[PBEsol] rhombohedral MgCd3SeTe3 [R3m], +1.2% [11-20]/[0001] shear strain (remark: without LO-TO splitting): top optical phonon = 249 cm-1
[r²SCAN+D3(BJ)-ATM] monoclinic Sr2ZrTiO6 [C2/m], -0.8% (001) biaxial strain (remark: without LO-TO splitting): top optical phonon = 833 cm-1
[r2SCAN] chalcopyrite CuGaS2 [I-42d], -0.75% (001) biaxial strain (remark: without LO-TO splitting): top optical phonon = 365 cm-1; vs measured: unstrained CuGaS2 (chalcopyrite, I-42d): highest zone-centre phonon 372 cm⁻¹ (Raman spectroscopy)
[PBEsol] rhombohedral BaSrCuGa [R3m] (remark: without LO-TO splitting): top optical phonon = 174 cm-1
[r2SCAN] In2Ga2AlP5 [I-4m2] (remark: without LO-TO splitting): top optical phonon = 441 cm-1
[r2SCAN] Fe2Co [Fd-3m] (remark: doubtful; without LO-TO splitting): top optical phonon = 490 cm-1
[PBEsol] rhombohedral MnNi2Zn4 [R-3m] (remark: without LO-TO splitting): top optical phonon = 265 cm-1
[PBEsol] rhombohedral VRuCoSi3 [R3m], +2% (0001) biaxial strain (remark: without LO-TO splitting): top optical phonon = 343 cm-1
[PBEsol] tetragonal Fe4TiSi3 [P4/mmm] (remark: without LO-TO splitting): top optical phonon = 476 cm-1
[PBEsol] cubic BN [F-43m], uniaxially strained by -1.2% along [001] (remark: without LO-TO splitting): top optical phonon = 1066 cm-1; vs measured: unstrained BN (zinc blende, F-43m): highest zone-centre phonon 1055 cm⁻¹ (UV Raman)
[PET-OMat-S (machine-learned potential)] hexagonal LaRhGe [P-6m2] (remark: without LO-TO splitting): top optical phonon = 222 cm-1
[WC] tetragonal CsNaHgTe2 [I-4m2] (remark: without LO-TO splitting): top optical phonon = 199 cm-1
[PET-MAD-S 1.6 (machine-learned potential)] monoclinic Rb2SnZn2Te4 [C2/m] (remark: without LO-TO splitting): top optical phonon = 193 cm-1
[PET-OMat-S (machine-learned potential)] trigonal Ga4PSb3 [P3m1] (remark: without LO-TO splitting): top optical phonon = 320 cm-1
[rVV10] LuH2Br [R-3m] (remark: without LO-TO splitting): top optical phonon = 1265 cm-1
[SevenNet-l3i5 (machine-learned potential)] Cd4Zn2Se3STe2 [C2] (remark: without LO-TO splitting): top optical phonon = 247 cm-1
[HISS] tetragonal MgHgZn2Se4 [P-4m2] (remark: without LO-TO splitting): top optical phonon = 325 cm-1
[SevenNet-0 (machine-learned potential)] monoclinic Pb3Sn3Se2Te4 [C2/m], -3% (010) biaxial strain (remark: without LO-TO splitting): top optical phonon = 125 cm-1
[PBEsol] monoclinic In2Al2N3Sb [Cm] (remark: without LO-TO splitting): top optical phonon = 790 cm-1
[optB86b-vdW] wurtzite CdS [P63mc], -2.25% strain along [1-100], no Poisson relaxation (remark: without LO-TO splitting): top optical phonon = 300 cm-1; vs measured: CdS (F-43m): highest zone-centre phonon 246 cm⁻¹ (film, 4.1 nm, 100 K, in situ resonant Raman)
[PET-MAD-S 1.6 (machine-learned potential)] orthorhombic AlInGa2As3Sb [Amm2], +4.5% (001) biaxial strain (remark: without LO-TO splitting): top optical phonon = 303 cm-1
[r2SCAN] tetragonal RhAl7 [P4/mmm] (remark: without LO-TO splitting): top optical phonon = 366 cm-1
[PBEsol] orthorhombic Sr2CoIrIn4 [Amm2] (remark: without LO-TO splitting): top optical phonon = 175 cm-1
[PET-MAD-S 1.6+D3(BJ) (machine-learned potential)] orthorhombic Al2NP [Pmc21] (remark: without LO-TO splitting): top optical phonon = 669 cm-1